How well do first-principles methods describe C5H6O4 (P-1)?

Volume: calculated: HSE06+D3 9.6 Å³/atom; PET-OMAD-S+D3(BJ) (machine-learned potential) 9.542 Å³/atom; r²SCAN+D3(BJ) 9.403 Å³/atom; PET-OMat-S+D3(BJ) (machine-learned potential) 9.815 Å³/atom; r²SCAN+rVV10 8.96 Å³/atom; rVV10 9.381 Å³/atom | expt.: 9.75 Å³/atom (110 K, diffraction); 9.93 Å³/atom (295 K, diffraction)